With r2SCAN, we obtain for MgCu2ZnGe2 (P4/nmm) a phonon-limited resistivity at 300 K along the best direction of 8.46 μΩ cm, a ratio of the highest to the lowest resistivity by direction of 1.83, a phonon-limited resistivity at 77 K by Ziman's formula in r2SCAN of 1.63 μΩ cm, a rise of the phonon-limited resistivity with temperature at 300 K in r2SCAN of 0.359 % per K, a Drude lifetime of the electrons at 300 K in r2SCAN of 13.6 fs and a plasma energy in r2SCAN of 6.02 eV. Calculations on LiSH (Cc) with r2SCAN+rVV10 yield a volume of 15.3 Å³ per atom. In experiments on LiSH (Ama2), the volume is 15.90 Å³/atom (diffraction).